Computed values

| Crystal | Space group | Case | Functional | Remark | Result | measured |
|---|---|---|---|---|---|---|
| marcasite-type OsP2 | Pnnm | - | DFT (r2SCAN) | - | directionally averaged hole effective mass (harmonic mean) 0.888 mₑ; Voigt–Reuss–Hill shear modulus 172.3 GPa; VRH-averaged elastic modulus E 411.9 GPa; Voigt-Reuss-Hill Poisson ratio ν_VRH 0.195; longitudinal acoustic velocity (polycrystalline average) 6.945 km s⁻¹ | - |
| YInN₂ | R3̄m, #166 | - | DFT-PBEsol | - | Voigt–Reuss–Hill shear modulus 86.07 GPa; VRH-averaged elastic modulus E 221.3 GPa; C11 327.6 GPa; C12 110.2 GPa; C13 94.20 GPa | - |
| ThAu2 | P6/mmm | - | DFT-PBEsol | - | volume per atom 21.9 Å^3/atom | volume = 22.25 Å³/atom (diffraction) |
| WS3 | Pm-3m | - | PET-MAD-S 1.6 (machine-learned potential) | without LO-TO splitting | highest Γ-point phonon frequency 356 cm-1 | - |
| PtNiSi₂ | P4mm, #99 | - | r²SCAN+rVV10 | - | volume per atom 13.0 Å^3/atom | - |
| AlFe₃O₆ | R3, #146 | - | DFT-PBEsol | - | density ρ 5.132 g/cm3; mean NN distance 1.890 Å; lattice parameter along the a axis 4.905 Å; cell parameter along the c axis 13.54 Å; average Al-site bond length (6 nearest neighbors) 1.915 Å | - |
| IrCoGe | P6₃/mmc, #194 | at 6 GPa | DFT-PBEsol | - | volume per atom 12.3 Å^3/atom | - |
| LaOBiS2 | - | sheet, +0.8% biaxial strain in its plane | revPBE+D3(BJ) | - | IP 5.20 eV | - |
| Ga3P2Sb | I-4m2 | -1.5% biaxial strain in the (110) plane | DFT-PBEsol | - | lattice parameter along the a axis 4.003 Å; cell parameter along the c axis 16.71 Å; density ρ 4.876 g/cm3; mean NN distance 2.410 Å; distance from gallium to the closest atom in its first coordination shell 2.379 Å; first-shell Ga bond distance (max.) 2.565 Å | - |
| ordered Sr₁.₅Ca₁.₅AuZn₀.₅Hg₀.₅ | Amm2, #38 | under biaxial strain of +1.2% in the (001) plane | DFT-PBEsol | - | lattice parameter along the a axis 4.398 Å; lattice constant b 11.89 Å; cell parameter along the c axis 11.60 Å; density ρ 5.709 g/cm3; mean NN distance 3.138 Å; distance from gold to the closest atom in its first coordination shell 3.013 Å | - |
| hcp ruthenium | - | at 4 GPa | EAM (force field) | - | volume per atom 13.5 Å^3/atom | Ru (P63/mmc) at ambient pressure: volume = 13.57 Å³/atom (diffraction) |
| ordered BaZr₀.₅Ti₀.₅O₃ | Fm3̄m, #225 | at 5 GPa | DFT (LDA) | - | me* 0.58 mₑ | - |
| manganese aluminum boride MAB phase | - | +1.2% [100] uniaxial strain | DFT-PBE | - | magnetic moment 0.15 μ_B/atom | - |
| Sn₂SbTaO₆ | Pmm2, #25 | - | HSE06@PBE | - | calculated smallest valence-to-conduction band gap at the same k-point 1.996 eV | - |
| Si2N2O | Cmc21 | +2% uniaxial strain along [100] | DFT (LDA) | - | calculated smallest valence-to-conduction band gap at the same k-point 5.604 eV | - |
| Mn₄Ni₃Pd | Im3̄m, #229 | at 8 GPa | CHGNet 0.3.0 (machine-learned potential) | - | volume per atom 12.4 Å^3/atom | - |
| lead chloride | - | nanosheet | DFT-PBEsol | - | IP 7.21 eV | - |
| Pb2FeTaO6 | P4/mmm | +0.8% biaxial strain in the (001) plane | DFT-PBEsol | not the ground state | DOS near EF (about ±0.2 eV) 0.314 states/eV per atom; spin polarization near the Fermi level -49.70 %; largest local spin magnetic moment μ_spin 2.941 μB; strain-induced change in total energy 1.542 meV atom⁻¹; mean in-plane stress (negative in compression) 2.452 GPa | unstrained Pb2FeTaO6 (alloy, R3m): ordered moment = 3.08 μB (for Fe, 10 K, neutron powder diffraction) |
| Rb₂WBr₆ | Fm3̄m, #225 | - | DFT-PBE | - | calculated Eg 0.00 eV | - |
| MgB₂ZrO₆ | R3̄, #148 | - | DFT-PBE | - | me* 2.57 mₑ | - |
| NiAs-type nickel bismuthide | - | +2% [0001] uniaxial strain | DFT (r2SCAN) | - | DOS near EF (about ±0.2 eV) 0.599 states/eV per atom; ⟨vF⟩ 6.582 10⁵ m/s; strain-induced change in total energy 1.707 meV atom⁻¹; longitudinal stress in uniaxial tension (+) or compression (−) 1.440 GPa | - |
| BaLaFe₂O₆ | R32, #155 | - | PBEsol+U | - | magnetic moment 0.90 μ_B/atom | - |
| PtCoNi₆ | R3̄m, #166 | - | SevenNet-l3i5 (machine-learned potential) | - | frequency of the lowest Γ-point optical mode (negative values denote imaginary frequencies) 63.40 cm-1 | - |
| ordered Ge₀.₅Si₀.₅C | P6̄m2, #187 | -1% [0001] uniaxial strain | PBE+D3(BJ) | - | volume per atom 14.3 Å^3/atom | - |
| ordered Zr₀.₅Ti₀.₅PdSi₂ | Pm, #6 | under biaxial strain of +1% in the (100) plane | DFT (r2SCAN) | - | volume per atom 15.9 Å^3/atom | - |
| V2Cl3Br3 | - | sheet | DFT-PBE | - | largest local spin magnetic moment μ_spin 1.770 μB | - |
| sodium hydrosulfide | P4/nmm, #129 | - | PBEsol+D3(BJ) | - | E_form -0.76 eV per atom | NaSH (R-3m): formation enthalpy = -237.23 kJ/mol (298 K) |
| Ge5Si11 | Pm | - | GFN1-xTB (tight binding) | doubtful | me* 0.38 mₑ | - |
| Hf₅C₂N₃ | R3̄m, #166 | - | rVV10 | - | DOS near EF (about ±0.2 eV) 0.222 states/eV per atom | - |
| hcp Cu | P63/mmc | +3% biaxial strain in the (11-20) plane | DFT-PBEsol | without LO-TO splitting | highest Γ-point phonon frequency 227 cm-1 | - |
| TaWMo₂ | P2/m, #10 | under biaxial strain of -2% in the (001) plane | DFT-PBE | - | lattice parameter along the a axis 2.731 Å; lattice constant b 4.415 Å; cell parameter along the c axis 5.410 Å; density ρ 14.36 g/cm3; mean NN distance 2.724 Å; distance from tungsten to the closest atom in its first coordination shell 2.722 Å | - |
| TiGeO₄ | P2₁/c, #14 | -4.5% [100] uniaxial strain | rev-vdW-DF2 | - | strain-induced change in total energy 13.15 meV atom⁻¹; longitudinal stress in uniaxial tension (+) or compression (−) -8.937 GPa | - |